Simulation summary

- Ba2Cu2HfSe3S2 [C2/m]: HISS calculated E_g 1.31 eV
- Sn3S2Te4 [P3m1]: HSE12 calculated E_g 0.00 eV
- MgZn2S3 [I-4m2], +0.75% shear strain between [001] and [110]: r2SCAN0 calculated E_g 4.64 eV
- AgIn3P2Se2 [P-4m2, No. 115]: DFT (LDA) calculated E_g 0.00 eV
- FKO2Se [P21/m, No. 11]: DFT-HSE06 calculated E_g 5.19 eV
- PdSb2 [Pnnm, No. 58], uniaxial strain ε = -1.2% along [010]: WC calculated E_g 0.00 eV; vs observed: unstrained PdSb2 (Pa-3): band gap = 0 eV (a metal, no gap)
- CGaTa2 [R3m, No. 160]: DFT (LDA) calculated E_g 0.00 eV
- CsF3Li2 [Immm, No. 71]: evGW0@r2SCAN calculated E_g 11.41 eV
- ordered Mg0.5Zn0.5S0.25Te0.5Se0.25 [Pm, No. 6], lattice parameters set to Cd2Zn2STe2Se values: TPSSh calculated E_g 1.67 eV
- ordered Sn0.25Ge0.75S [P3m1, No. 156]: DFT-HSE06 calculated E_g 0.70 eV; vs observed: Sn0.25Ge0.75S (Pnma): band gap = 1.4 eV (nanostructure, diffuse reflectance)
- ordered ZnS0.25Se0.75 [Pmmm, No. 47]: DFT-r2SCAN calculated E_g 0.00 eV
- L12 PdCu3 [Pm-3m]: DFT-HSE06 calculated E_g 0.00 eV; vs observed: PdCu3 (Fm-3m): band gap = 0 eV (a metal, no gap)
- Al4As2NP [P-42m, No. 111], +2% (001) biaxial strain, out-of-plane dimension fixed: DFT-HSE06 calculated E_g 0.69 eV
- AlGaSe4Zn [I-4, No. 82]: DFT (LDA) calculated E_g 1.85 eV
- AlIrRuTi [F-43m, No. 216]: DFT-HSE06 calculated E_g 0.95 eV
- ordered Zn0.5Hg0.5Te [P3m1, No. 156]: PBE0 calculated E_g 1.29 eV
- Ga [P-1, No. 2]: AM05 calculated E_g 0.00 eV; vs observed: Ga (Cmce): band gap = 0 eV (a metal, no gap)
- AsGa4In3P6 [R3m, No. 160], -1.5% isotropic strain within the (0001) plane: DSH calculated E_g 1.73 eV
- NbNiPdTa [P4mm, No. 99]: AM05 calculated E_g 0.00 eV
- Ca2HfN4Nb [P2/m, No. 10]: r2SCAN+rVV10 calculated E_g 0.00 eV
- Ag2HgSe4Si [I-42m, No. 121], applied [110]–[001] shear of +6.75%: HISS calculated E_g 1.28 eV
- InNbO4 [P2/c, No. 13], applied [100]–[010] shear of +1.5%: DFT-HSE06 calculated E_g 4.87 eV
- Hg4S3Se3Zn2 [P3m1, No. 156], -1.5% isotropic strain within the (0001) plane: revPBE0 calculated E_g 1.06 eV
- HfV4 [C2/m, No. 12], lattice parameters set to HfNb4 values: DFT (LDA) calculated E_g 0.00 eV